{"compound": "Mn2FeNi", "space_group": "P4/mmm", "method": "rSCAN", "net magnetic moment [μB per atom]": 2.60}
{"compound": "Ta3VS10", "space_group": "Pmm2", "method": "PET-MAD-S 1.6 (machine-learned potential)", "volume [Å³ per atom]": 21.6}
{"compound": "ordered Zr0.2Ti0.8N", "space_group": "R-3m", "system": "+1.6% biaxial strain parallel to (0001)", "method": "PBEsol", "density of states within about 0.2 eV of the Fermi level [states/eV per atom]": 0.392}
{"compound": "InN (indium mononitride)", "space_group": "F-43m", "system": "-0.8% biaxial strain parallel to (001)", "method": "PET-MAD-S 1.6 (machine-learned potential)", "remark": "without LO-TO splitting", "highest zone-center phonon frequency [cm⁻¹]": 469, "measured": "InN (F-43m): highest zone-centre phonon = 457 cm⁻¹ (film, Raman scattering)"}
{"compound": "In3GaPAs3", "space_group": "Pmm2", "method": "PBEsol", "volume [Å³ per atom]": 26.0}
{"compound": "wurtzite aluminium antimonide", "space_group": "P6_3mc", "system": "+2.25% biaxial strain in (0001), no Poisson relaxation", "method": "CHGNet 0.3.0+D3(BJ) (machine-learned potential)", "energy relative to the unstrained cell [meV/atom]": 9.115, "mean in-plane stress, positive in tension [GPa]": 2.180}
{"compound": "PtAsF", "system": "2D sheet, in-plane uniaxial ε = +0.75%, ⊥ shortest lattice translation", "method": "PBEsol", "mean distance to the nearest neighbour [Å]": 2.333, "height between the outermost atoms [Å]": 2.543, "shortest distance from Pt to its first shell of neighbours [Å]": 2.304, "longest distance from Pt to its first shell of neighbours [Å]": 2.394, "transverse strain in the plane [%]": -0.301}
{"compound": "osbornite (titanium(III) nitride)", "system": "[111] axis strained uniaxially by +0.5%", "method": "r2SCAN", "density of states within about 0.2 eV of the Fermi level [states/eV per atom]": 0.414, "mean Fermi velocity [10⁵ m/s]": 7.209}